Computed values

Ac1 At3, film, in (0001) orientation,, around 12 Å in thickness by DFT (PBEsol) -> theoretical VBM–CBM gap 2.30 eV
6H-BaFeO<sub>3</sub> (space group P6<sub>3</sub>/mmc, no. 194), substitutional Cl on the O site (site 2 of 2), on 1 of 18 sublattice sites by mBEEF -> DOS within ~0.4 eV of E<sub>F</sub> 0.181 states/eV per atom, DOS spin polarization near E<sub>F</sub> -99.39 %, net spin magnetic moment per cell 19 μ_B, largest single-site spin moment (m<sub>max</sub>) 3.891 μ_B
Pb6 S8 Se3 Sn6 Te1 (space group Cm, no. 8) by PET-OMAD-S (machine-learned potential) -> polycrystalline shear wave velocity 1.901 km s⁻¹, θ<sub>D</sub> from elastic constants 213.5 K
Ag2 Hg1 Se4 Si1 (space group I-42m, no. 121), (100) face, 5.8 Å slab by hybrid DFT (HSE06) -> theoretical VBM–CBM gap 1.94 eV
Al1 Co1 Ti1 (space group I4mm, no. 107), substitutional Zr on the Ti site, on 1 of 9 sublattice sites by TM (remark: doubtful: it includes the strain energy of another functional's geometry) -> ΔE<sub>sub</sub> 0.34 eV
Co4 Fe1 Mn5 (space group P4/mmm, no. 123), (110) face, 4.0 Å slab by PBEsol+SOC (remark: doubtful: it includes the strain energy of another functional's geometry) -> E<sub>surf</sub> 2.91 J/m^2
Ga3 Y1 Zn1 (space group I4mm, no. 107), (100) face, 8.3 Å slab by DFT (LDA) -> WF 4.40 eV
R-Nb<sub>2</sub>O<sub>5</sub>, (010) face, 7.6 Å slab by hybrid DFT (HSE06) -> ionisation energy 7.57 eV; vs lab value: Nb2O5 (phase not stated): ionisation energy = 7.79 eV
C3 Se2 Y6 (space group C2/m, no. 12) by hybrid DFT (HSE06) -> DOS within ~0.4 eV of E<sub>F</sub> 0.324 states/eV per atom
Ag1 F2 Rb1 (space group R-3m, no. 166), (10-10) face, 7.1 Å slab by DFT (PBEsol) -> CBM depth below vacuum 3.12 eV
Al1 Ca1 Cu2 (space group R-3m, no. 166) by PET-OMat-S (machine-learned potential) -> lowest ω<sub>opt</sub>(Γ) (< 0 if imaginary) 114.8 cm-1
ilmenite NiTiO<sub>3</sub> (space group R-3, no. 148), substitutional Ta on the Ni site, on 1 of 8 sublattice sites by hybrid DFT (HSE06) (remark: not the ground state) -> theoretical largest energy gap near the Fermi level 2.959 eV, theoretical highest occupied to lowest unoccupied eigenvalue gap 0.427 eV, net spin magnetic moment per cell 11 μ_B, largest single-site spin moment (m<sub>max</sub>) 1.712 μ_B
Ta4Ru (space group I4/m), (110) surface, 5.1 Å film by DFT (r2SCAN) -> DOS within ~0.2 eV of E<sub>F</sub> 1.555 states/eV per atom
Cd2 S1 Se2 Zn1 (space group P3m1, no. 156), (11-20) face, 6.2 Å slab by hybrid DFT (HSE06) -> theoretical direct band gap 2.621 eV
Sr4SbTe3 (space group Pm-3m), Sn substituting for Sb, 1 in 4 by hybrid DFT (HSE06) -> ΔE<sub>sub</sub> 1.11 eV
La1 Mg2 Si2 (space group P4/mmm, no. 123), substitutional Pb on the Si site, on 1 of 16 sublattice sites by r²SCAN+SOC -> DOS within ~0.4 eV of E<sub>F</sub> 0.322 states/eV per atom
S1 Sn1 Te1 (space group P4<sub>2</sub>mc, no. 105) by HSE06+D3(BJ) -> cell volume per atom 29.1 Å³/atom
α-NaFeO2-type KCeS<sub>2</sub> by DFT (PBEsol) -> largest single-site spin moment (m<sub>max</sub>) 0.896 μ_B; vs lab value: ordered moment = 0.32 μB (delafossite, rhombohedral, for Ce, 0.072 K, neutron powder diffraction)
Ca1 Co2 N1 Si2 (space group I4/mmm, no. 139), (100) face, 7.4 Å slab by DFT (PBEsol) -> E<sub>surf</sub> 1.99 J/m^2
In1 Ti8 (space group I4/mmm, no. 139) by r²SCAN+rVV10 -> E<sub>form</sub> -0.07 eV atom⁻¹
La3 Ni4 Si2 (space group C2/m, no. 12), (010) face, 4.0 Å slab by r²SCAN+rVV10 -> DOS within ~0.2 eV of E<sub>F</sub> 0.693 states/eV per atom
Pb2 Se1 Sr1 Te2 (space group Immm, no. 71) by hybrid DFT (HSE06) (remark: doubtful: it includes the strain energy of another functional's geometry) -> formation energy referenced to the Immm phases of SrPb<sub>2</sub>Te<sub>3</sub> and SrPb<sub>2</sub>Se<sub>3</sub> 16.03 meV per atom
FeAl6Ge2 (space group P-62m) by HSE12 -> DOS within ~0.2 eV of E<sub>F</sub> 0.213 states/eV per atom
Br1 Mn1 Sb1 Se2 (space group Pnma, no. 62), (010) face, 7.9 Å slab by HISS (remark: not the ground state) -> magnetic moment per atom 1.00 μB/atom
Cu2 Yb1 (space group P6<sub>3</sub>/mmc, no. 194), neutral Cu vacancy (site 1 of 2), cell size N<sub>atoms</sub> = 36 by DFT (PBEsol) (remark: doubtful: the average over energy may be far from the value at the Fermi level itself, and can even change the other way) -> DOS within ~0.4 eV of E<sub>F</sub> 2.978 states/eV per atom
CaSnBr4 (space group C2/m), neutral Ca interstitial, 36-atom cell, from the pure elements by hybrid DFT (HSE06) (remark: doubtful: it includes the strain energy of another functional's geometry) -> defect formation energy -1.61 eV
Ge2 La1 Mn1 Rh1 (space group I-4m2, no. 119), neutral Rh vacancy, 30-atom simulation cell, with respect to the elemental phases by DFT (r2SCAN) (remark: doubtful: it includes the strain energy of another functional's geometry) -> defect formation energy 2.06 eV
Pb2BiI (space group R-3m) by DFT (PBEsol) -> theoretical VBM–CBM gap 0.00 eV
Cs1 Nb1 Te4 Tl2 (space group I-42m, no. 121), (100) face, 16.4 Å slab by HISS -> ionisation energy 5.81 eV
Pt7Ag5 (space group C2/m) by MS1 -> DOS within ~0.4 eV of E<sub>F</sub> 0.651 states/eV per atom
Pb6 S4 Se1 Te1 (space group Cm, no. 8), substitutional Br on the S site (site 4 of 4), on 1 of 12 sublattice sites by rVV10 -> ΔE<sub>sub</sub> -0.22 eV
ZrO2, (110) film, about 7 Å thick by DFT (LDA) -> ionisation energy 6.13 eV